DFT results

compound; symmetry; functional; calculated band gap [eV]; expt.
V3AlC2; P63/mmc, No. 194; r2SCAN meta-GGA; 0.0; -
Pd2Ga2Al; P-3m1, No. 164; r2SCAN meta-GGA; 0.0; -
HgGaS2Cl; Pnnm, No. 58; HSE06 hybrid DFT; 2.2; -
Be2PoTe; P-4m2, No. 115; DD-r2SCANH with spin-orbit coupling; 1.8; -
GdZr6WO16; I422, No. 97; HSE06 hybrid DFT; 2.3; -
copper metavanadate (CuV2O6); P-1, No. 2; r2SCAN+U; 1.6; -
Ag8Ir8O27; Pm, No. 6; r2SCAN meta-GGA; 0.0; -
Rb2MgZn2Si2H10; C2/m; DD-RSH-CAM with spin-orbit coupling; 4.0; -
Mg3In28CrN32; P3m1; r2SCANh; 1.0; -
YbAl2O4; P21, No. 4; HSE06 hybrid DFT; 1.7; -
CsSc2OTe2; P4/mmm, No. 123; r2SCAN meta-GGA; 0.0; -
cesium tellurate (Cs2TeO4); Pnma, No. 62; HSE06 hybrid DFT; 4.9; -
CaCdO2; R-3m, No. 166; HSE06 hybrid DFT; 3.4; Cd0.5Ca0.5O (alloy, Fm-3m): optical gap 2.83 eV
GdLu2H3O3; I-4m2; HSE06 hybrid DFT; 4.7; -
Cs2Mg2RhSb3O12; P-4, No. 81; HSE06 hybrid DFT; 3.1; -
CoNi2Ga3; P-3m1, No. 164; r2SCAN meta-GGA; 0.0; -